alpha-tellurium dioxide (P4$_1$2$_1$2)
functional: DFT (r2SCAN)
Raman shift of the strongest line: 641 cm-1
Raman peak area percent (strongest line): 29
Raman scattering efficiency of the most intense mode: 1300 ×10⁻⁹ per cm per sr
Raman efficiency summed over all modes: 4700 ×10⁻⁹ per cm per sr
mean optical dielectric constant: 5.01
expt.: electronic permittivity 5.38 (alpha, tetragonal paratellurite, single crystal, along c, 300 K, FT-IR reflectance)